Computed values

Within PBE0@PBE, a wurtzite GaN(10-10) slab in P63mc, no. 186 (slab thickness = 8.3 Å) is found to have an electron affinity of 3.35 eV. When the (10-10) surface of GaN (P63mc) is measured, the electron affinity is 4.06 eV ((10-10) face, scanning tunnelling spectroscopy in vacuum).

Within SCAN, the (11-20) surface of CsKBr2 in R-3m (5.0 Å film) is found to have an electron affinity of 1.13 eV.